Ir<sub>6</sub>Li<sub>6</sub>Zn<sub>2</sub>SnGe [No. 42]; PET-OMat-S (machine-learned potential); lowest optical phonon at the zone centre (negative if imaginary): 47.09 cm⁻¹
InPS<sub>4</sub> [No. 82], ε<sub>biax</sub> = +2% in the (001) plane, all other strains zero; PBE0@PBE; calculated smallest direct gap: 4.270 eV [measured: unstrained InPS4 (I-4): band gap 3.44 eV]